Calculated properties

tungstenite (WS$_{2}$) in P6$_{3}$/mmc
functional: GFN1-xTB (tight binding)
remark: doubtful: it relaxed to a cell whose proportions differ from the given one's by over 8%
V/N: 17 Å³/atom
measured: volume = 17.68 Å³/atom (diffraction)

TaO$_{2}$F in P4$_{2}$/mmc, -0.8% biaxial strain parallel to (100)
functional: GGA-PBEsol
c-axis length: 7.658 Å
volumetric mass density: 6.506 g/cm^3
average nearest-neighbour interatomic distance: 1.940 Å
shortest Ta nearest-neighbour distance: 1.914 Å
maximum first-shell bond length around tantalum: 1.975 Å
out-of-plane strain normal to (100): 0.099 %

Lu$_{3}$InGaN$_{5}$ (lutetium indium gallium nitride) in R3m, using the Sc$_{3}$InGaN$_{5}$ cell parameters
functional: HSE03
computed lowest direct bandgap: 2.158 eV

Cu$_{2}$GeSe$_{3}$ in Cm
functional: LDA
N(E) within ~0.4 eV of E$_{F}$: 0.401 states/eV per atom

TiCoNiAl intermetallic in P4mm
functional: LDA
net spin moment: 0.0 μ_B/atom

MoWS$_{3}$Se in Cm, -3% biaxial strain parallel to (100)
functional: PBE+D3(BJ)
maximum first-shell bond length around tungsten: 2.514 Å
out-of-plane strain normal to (100): 1.622 %

PbCdSeTe in R3m, at 2 GPa
functional: mBJ
computed energy gap: 0.6 eV

L11 CuNi, +2% biaxial strain parallel to (0001)
functional: GGA-PBE
remark: doubtful
N(E) within ~0.2 eV of E$_{F}$: 0.885 states/eV per atom
spin polarisation in the vicinity of the Fermi level: -24.95 %

AgLiP$_{2}$S$_{6}$ in C2
functional: GGA-PBEsol
ΔH$_{f}$: -0.4 eV/atom

Nb3ReS8 in R3m
functional: LDA
remark: without LO-TO splitting
maximum zone-center phonon frequency (no LO-TO splitting): 407 cm⁻¹

InGa$_{2}$AlO$_{6}$ (indium gallium aluminum oxide) in R3
functional: MACE-MPA-0+D3(BJ) (machine-learned potential)
V/N: 10 Å³/atom

Pb$_{2}$OF$_{2}$ in Cmmm
functional: GGA-PBE
remark: doubtful: it includes the strain energy of another functional's geometry
ΔH$_{f}$: -1.7 eV/atom

rock-salt KI
functional: TPSS
ν (Hill average): 0.264
polycrystalline P-wave velocity: 2.376 km/s
polycrystalline transverse sound velocity: 1.347 km/s
Debye temperature Θ$_{D}$ from the average sound velocity: 123.2 K
measured: Poisson's ratio = 0.3, longitudinal speed of sound = 2.536 km/s (rock salt, single crystal, 295 K, Hill average of single-crystal constants, ultrasonic pulse), transverse speed of sound = 1.387 km/s (rock salt, single crystal, 298 K, Hill average of single-crystal constants, ultrasonic pulse), Debye temperature = 132 K (cubic)

In$_{2}$CuSn intermetallic in P4/mmm
functional: GGA-PBE
N(E) within ~0.2 eV of E$_{F}$: 0.438 states/eV per atom
average v$_{F}$: 8.027 10⁵ m/s

Ga2InAlAs4 in P-4m2, -0.75% uniaxial strain along [110]
functional: GGA-PBEsol
unit-cell parameter a: 4.080 Å
c-axis length: 23.20 Å
volumetric mass density: 4.995 g/cm^3
average nearest-neighbour interatomic distance: 2.486 Å
shortest As nearest-neighbour distance: 2.469 Å
maximum first-shell bond length around arsenic: 2.598 Å

ordered CuCl$_{0.75}$Br$_{0.25}$ in P3m1
functional: GFN1-xTB (tight binding)
B$_{0}$: 57 GPa